RbCuHfS3 (Cmcm): calculated and measured properties

Band gap: calculated: HSE06 1.66 eV; r2SCAN 0.98 eV; PBE 0.75 eV; DD-r²SCANH with spin-orbit coupling 1.91 eV; an optimally tuned hybrid with spin-orbit coupling 2.10 eV; r²SCAN+rVV10 0.96 eV | expt.: 1.7 eV (powder, diffuse reflectance)